Calculated properties

Mg2InPN4 (No. 31) was studied in the Bethe-Salpeter equation for an X-ray absorption spectrum (on r2SCAN's bands) (remark: at one of N's 3 sites), where its σ_abs at the first N K-edge XAS peak (BSE) equals 1.22 Mb.
In5Bi3(114) surface (No. 140) was studied in r2SCAN+rVV10, where its γ_surf equals 0.5 J/m2.
YTa3O9 (No. 11) was studied in MS2, where its E_form equals -3.1 eV atom⁻¹.
Y2CuGe4O12 (No. 2) was studied in r2SCAN, where its r2SCAN BTE mean free path Λ_50 at 50% thermal conductivity accumulation at room temperature equals 23.9 nm and its proportion of heat-carrying phonon scattering due to four-phonon interactions in an r2SCAN BTE calculation at room temperature equals 15.2 %.
spinel CaFe2O4 was studied in PBEsol+DMFT at 600 K with no U on the anions, where its photon energy at α = 5 × 10⁴ cm⁻¹ for an insulator in DMFT equals 3.5 eV, its DMFT-calculated linear absorption coefficient for 633 nm light equals 0.0 per μm, its R(633 nm) from DMFT equals 10 %, its calculated paramagnetic bandgap E_g in the dynamical mean-field theory optics calculation equals 2.9 eV and its α_sol (200 nm film, DMFT) equals 2.1 %. As measured, CaFe2O4 (orthorhombic, Pnma) has a band gap of 1.9 eV.
Within Boltzmann equation in r2SCAN, with Y's mass set to 164.9, Y3ScO6 (No. 148) (temperature: 300, mass of: Y, mass: 164.9) is found to have an average lattice thermal conductivity at room temperature (BTE, r2SCAN) with the atomic mass of one element changed of 11.40 W m-1 K-1, a maximum directional κ_L at room temperature from the r2SCAN phonon Boltzmann transport equation with one element's mass modified of 11.91 W m-1 K-1, a lowest directional κ_L at room temperature (r2SCAN, phonon BTE, mass of one element altered) of 10.38 W m-1 K-1, a r2SCAN-BTE phonon thermal conductivity anisotropy factor (highest/lowest direction) at room temperature after changing the atomic mass of one element of 1.15, a mean phonon thermal conductivity of the isotopically pure crystal at room temperature from the Boltzmann transport equation in r2SCAN, with the mass of one element altered of 11.40 W m-1 K-1 and a r²SCAN BTE mode-averaged phonon linewidth normalized by frequency at room temperature with mass substitution on one element of 1.50 %.
Within r2SCAN, Pt5Cu2Sn (No. 55) is found to have a volume per atom of 15 Å³ per atom.
ordered Ge0.75Si0.25Te (No. 160) was studied in r2SCAN+rVV10, where its bulk modulus K equals 37 GPa.
ordered AgInTe1.5Se0.5 (No. 5) was studied in r2SCAN+rVV10, where its E_form equals -0.4 eV atom⁻¹.
Within r2SCAN, Sc3CoC4 (No. 71) is found to have a density ρ of 4.54 g cm⁻³, an energy relative to competing phases of -50 meV atom⁻¹, a cohesive energy E_c of 6.44 eV atom⁻¹ and a total DOS at the Fermi energy of 0.26 per eV per atom.
Within G0W0@r2SCAN, ZrNbB2 (No. 38) is found to have a G0W0 electron lifetime at 2 eV of 9.9 fs, an electron λ_inel (2 eV, G₀W₀) of 5.8 nm, an electron λ_inel (5 eV, G₀W₀) of 1.1 nm, an inelastic lifetime τ of 2 eV holes in the G0W0 approximation of 6.4 fs and a G0W0 hole inelastic mean free path at 2 eV of 2.0 nm.
Within HSE06, MgZn7O8 (P3m1) is found to have a volume per atom of 12 Å³ per atom.
Within r2SCAN+U with the gap of HSE06, with independent particles, CuFeO3 (No. 148) is found to have an Im(ñ) of the film at 193 nm of 1.41 and a film n at 193 nm of 1.37.
NaTaN2 (No. 227) was studied in r2SCAN+rVV10 with the gap of HSE06, with independent particles, where its largest principal value of the long-wavelength refractive index n_∞ equals 3.06 and its single-oscillator energy E_0 equals 3.3 eV.
SrCu2O2 (No. 141) was studied in PBE0, where its net magnetic moment μ equals 0.0 μB per atom.
Sr3Ga2P4 (C2/c) was studied in r2SCAN, where its E_form equals -1.1 eV atom⁻¹.
Within r2SCAN, quasi-harmonic to first order, RuIr2 (No. 164) is found to have an α_V/3 at room temperature (r2SCAN) of 6.69 ×10⁻⁶ K⁻¹, a linear thermal expansivity α averaged from 300 K to 1000 K using the r2SCAN meta-GGA of 7.0 ×10⁻⁶ K⁻¹, a mode-averaged Grüneisen parameter at room temperature calculated with the r²SCAN functional of 2.50 and a (∂P/∂T)_V at room temperature (r2SCAN) of 7.20 MPa/K.
Within Boltzmann equation in r2SCAN, orthorhombic MgGeN2 is found to have an off-diagonal share of the lattice thermal conductivity at room temperature from r2SCAN Boltzmann transport of 0.40 %, a highest-to-lowest directional ratio of lattice thermal conductivity κ_l at room temperature obtained by solving the BTE with r2SCAN force constants of 1.08, a r2SCAN BTE phonon thermal conductivity κ_ph in the direction of poorest heat conduction at room temperature of 62.53 W m-1 K-1, a mean phonon Γ/ω at room temperature (r2SCAN BTE) of 0.41 %, a BTE-calculated mean phonon thermal conductivity κ_ph at room temperature using the r²SCAN functional of 65.42 W m-1 K-1 and a mean phonon thermal conductivity κ_ph at room temperature and 20 nm grain size calculated with the r2SCAN functional of 10.14 W m-1 K-1.
Pd5Te7 (No. 12) was studied in r2SCAN, where its hyperbolic bandwidth equals 0.00 eV, its chroma C* equals 4, its lightness L* equals 86, its a* (redness/greenness) equals 0.00, its yellowness (b*) equals 4 and its minimum plasma energy over polarizations equals 2.84 eV.
Within ensemble Monte Carlo (on r2SCAN's valleys corrected by HSE06), Rb2W2O7 (P21/c) (remark: with imaginary phonons left out, still rising where the simulation ends) is found to have a maximum electron drift velocity of 0.94 10⁷ cm/s.
Within r2SCAN+U, MgMo2O4 (Fd-3m) is found to have a maximum longitudinal piezoelectric stress coefficient of 0.00 C/m2, a maximum longitudinal piezoelectric strain coefficient of 0.0 pC/N, a maximum shear piezoelectric coefficient of 2.4 pC/N, a d_h of 0.0 pC/N and a maximum effective transverse piezoelectric coefficient e31,f of 0.10 C/m2.
Within Boltzmann equation in the hybrid HSE06, Ca5Al2Sb6 (Pbam) (temperature: 300) is found to have a direction-averaged lattice thermal conductivity κ_lat at room temperature from the HSE06 phonon BTE of 1.57 W m-1 K-1, a smallest principal value of the HSE06 BTE lattice thermal conductivity tensor at room temperature of 1.10 W m-1 K-1, a max-to-min anisotropy ratio of the phonon thermal conductivity at room temperature from HSE06 BTE calculations of 2.20, an average phonon linewidth as a percentage of frequency at room temperature from a BTE calculation at the HSE06 level of 1.99 % and an off-diagonal share of the lattice thermal conductivity at room temperature in an HSE06 BTE calculation of 10.70 %. Experimentally, Ca5Al2Sb6 (Pbam) has a thermal conductivity of 1.5 W/(m K) (polycrystal, 305 K, less the electrons' part).
Within r2SCAN, with independent particles, YV3Co3Sn6 (No. 183) (gap: HSE06, wavelength: 365, period: 100, width: 30, height: 150) is found to have a film n at 365 nm of 3.31 and an Im(ñ) of the film at 365 nm of 2.57.
Li4MgAu(10-13) surface (No. 191) was studied in r2SCAN, where its work function φ equals 3.0 eV.